First-principles data

- rock-salt silver(I) fluoride: LDA (remark: doubtful) D(E) averaged from about 0.2 eV below to about 0.2 eV above E_F 0.256 states/eV per atom
- HfN2V (P-6m2, no. 187): PET-OMAD-S (machine-learned potential) (remark: without LO-TO splitting) ω_max(Γ) 676 cm⁻¹
- wurtzite Si0.5Ge0.5, -3.6% uniaxial strain along [0001]: GFN1-xTB (tight binding) (remark: without LO-TO splitting) ω_max(Γ) 354 cm⁻¹; vs observed: Si0.5Ge0.5 (diamond-type random alloy, Fd-3m): highest zone-centre phonon 490 cm⁻¹ (film, 300 K, Raman scattering)
- InGaO3 (Cm): PBEsol calculated bandgap 1.19 eV; vs observed: InGaO3 (β-Ga2O3 type, C2/m): band gap 3.3 eV (approximate)
- CaO6PbTi2 (P4/mmm, no. 123): PBEsol V/N 11.7 Å^3/atom
- K3NaSe2O6 (P-3): optB88-vdW harmonic mean of the directional hole effective masses 2.255 m_e
- antimony(III) telluride (Sb2Te3) (C2/m, no. 12): r²SCAN+rVV10 calculated smallest direct gap 0.410 eV
- TaS2, sheet, -2% biaxial strain in its plane: PBE nearest-neighbor distance averaged over all atoms 2.466 Å, thickness d from the bottommost to the topmost atom 3.169 Å, minimum first-shell coordination distance d_min of Ta 2.466 Å, maximum distance from Ta to its first-shell neighbors 2.466 Å
- Br2Li4Se2Sr (P4/mmm, no. 123): PBE V/N 26.1 Å^3/atom
- Pd5CoSi2Ge (Amm2): MS2 D(E) averaged from about 0.2 eV below to about 0.2 eV above E_F 0.434 states/eV per atom
- AlGaSe4Zn (I-4, no. 82): PBEsol+D3 E_form -0.72 eV/atom
- PdSn4 (Ccce, no. 68): r²SCAN+rVV10 D(E) averaged from about 0.2 eV below to about 0.2 eV above E_F 0.327 states/eV per atom
- phenacite-type germanium nitride, +2.4% biaxial strain in the (0001) plane: PBEsol V/N 13.0 Å^3/atom
- O14P4V2Zn (P-1, no. 2): PBE theoretical density 3.396 g/cm^3, nearest-neighbor distance averaged over all atoms 1.600 Å, lattice constant a 4.872 Å, unit-cell parameter b 6.940 Å, length of lattice vector c 7.780 Å, mean distance between the zinc site and the 6 closest atoms 2.302 Å
- Fe2AlO4 spinel (Fd-3m): PBEsol D(E) averaged from about 0.4 eV below to about 0.4 eV above E_F 0.456 states/eV per atom, near-E_F spin polarization -65.14 %, maximum local spin moment 3.822 μB
- HfSe2 (Pa-3): r2SCAN (remark: doubtful: it includes the strain energy of another functional's geometry) relative energy (octahedral 1T polymorph taken as zero) 311.6 meV per atom
- cubic HfO2 (Fm-3m): PBEsol lattice constant a 5.020 Å, theoretical density 11.05 g/cm^3, nearest-neighbor distance averaged over all atoms 2.174 Å, d_min(Hf–any atom) 2.174 Å; vs observed: a = 5.11 Å (cubic), density 10.43 g/cm³ (cubic)
- HfSi3C4 (P3m1), at 20 GPa: GFN1-xTB (tight binding) calculated smallest direct gap 1.000 eV
- Mg3O7Ti2 (Cmc2_1, no. 36), +2.4% biaxial strain in the (001) plane: mBJ effective mass of electrons 1.59 m_e
- CuI, sheet, -3% uniaxial strain in its plane, at right angles to a shortest lattice vector: PBEsol+D3(BJ) ionization potential 4.53 eV
- YAg2Al3 (P6/mmm): PET-OMat-S (machine-learned potential) single-crystal elastic constant C44 44.96 GPa, Hill-averaged Poisson ratio 0.306, polycrystalline longitudinal elastic wave velocity v_l 4.991 km/s, shear sound speed (polycrystalline) 2.637 km/s, Debye temperature from elastic constants 327.3 K
- ordered Sc0.5Al0.5N (Cm, no. 8), +1.5% uniaxial strain along [001]: r2SCAN calculated bandgap 3.34 eV
- manganese bismuth (MnBi) (Cmcm, no. 63): PBEsol calculated bandgap 0.00 eV; vs observed: MnBi (low-temperature phase, NiAs type, P63/mmc): band gap 0 eV (metallic, no gap)
- tetragonal BaTiO3 (P4mm), +1% biaxial strain in the (001) plane: PBEsol+U (remark: doubtful) V/N 12.9 Å^3/atom; vs observed: unstrained BaTiO3 (P4mm): volume 12.86 Å³/atom (diffraction)
- zinc-blende GeC (F-43m): GLLB-SC calculated bandgap 2.66 eV
- Ge2SnTe3 (Cm, no. 8): MACE-MPA-0 (machine-learned potential) E_form -0.17 eV/atom
- ordered RuGe0.75Si0.25 (R3, no. 146): HSE06@PBE (remark: doubtful: the k-points may have missed a band edge, or a crossing of bands) calculated smallest direct gap 0.393 eV
- Mo2ReS8W (Pmm2, no. 25), +0.75% uniaxial strain along [001]: PBE+D3(BJ) maximum distance from W to its first-shell neighbors 2.406 Å, ⟨ε_⊥⟩ -0.114 %
- Hg4SSe2Te (Pm, no. 6): Stillinger-Weber (force field) (remark: without LO-TO splitting) ω_max(Γ) 325 cm⁻¹
- boron nitride (BN) (P-6m2, no. 187), +1.5% biaxial strain in the (0001) plane: LDA (remark: doubtful) harmonic mean of the directional hole effective masses 0.899 m_e
- BiO6Sr2Ta (Pmm2, no. 25), at 6 GPa: vdW-DF2 (remark: doubtful) effective mass of electrons 1.62 m_e
- LaCuOS (P4/nmm): HSE06 calculated bandgap 2.90 eV; vs observed: band gap 3.1 eV (ZrCuSiAs type, direct)